Computed values

Compound; Space group; Case; observed; Method; Result
orthorhombic BaCrNiO₄; Pmmn; -; -; PBE+U; largest atomic spin magnetic moment 2.720 Bohr magnetons
tetragonal Mn₈Fe₅Ni₃; P4/mmm; -; -; DFT-PBE; largest atomic spin magnetic moment 2.770 Bohr magnetons
trigonal Mn₂BiCl; P3m1; -; -; AM05; largest atomic spin magnetic moment 4.090 Bohr magnetons
CaNi2Nb2O7; I4/mmm; -; -; PBE+U; largest atomic spin magnetic moment 1.010 Bohr magnetons
corundum-type chromia; -; (0001)-plane biaxial strain: -3%; unstrained Cr2O3 (corundum, R-3c): ordered moment 2.8 μB (for Cr, neutron diffraction); DFT-PBEsol; "largest atomic spin magnetic moment 2.330 Bohr magnetons; energy relative to the unstrained structure 13.10 meV per atom; avg. in-plane stress (+ = tension) -7.252 GPa"
Mo4InSe8; F-43m; -; -; DFT-PBE; largest atomic spin magnetic moment 0.247 Bohr magnetons
hexagonal Mn₃Sn; P6₃/mmc; (0001)-plane biaxial strain: -0.8%; unstrained Mn3Sn (P63/mmc): ordered moment 3 μB (for Mn, by neutron diffraction); DFT-PBEsol; "largest atomic spin magnetic moment 1.600 Bohr magnetons; energy relative to the unstrained structure 1.956 meV per atom; avg. in-plane stress (+ = tension) -3.007 GPa"
orthorhombic Ag₂Mn₂Ge₂O₇; Ama2; -; -; DFT-r2SCAN; largest atomic spin magnetic moment 4.470 Bohr magnetons
orthorhombic CsFe₃F₁₀; Pma2; -; -; PBE+U; largest atomic spin magnetic moment 4.430 Bohr magnetons
rhombohedral Bi₂FeAlO₆; R3; +3% [0001] uniaxial strain; -; PBE0; largest atomic spin magnetic moment 4.188 Bohr magnetons
monoclinic LiAg₃Ir₂O₆; C2/m; -3% [010] uniaxial strain; -; DFT-HSE06; largest atomic spin magnetic moment 0.703 Bohr magnetons
MnTi2SnO6; R3; +2% biaxial strain in the (0001) plane, other dimensions held; -; DFT-PBE; largest atomic spin magnetic moment 4.409 Bohr magnetons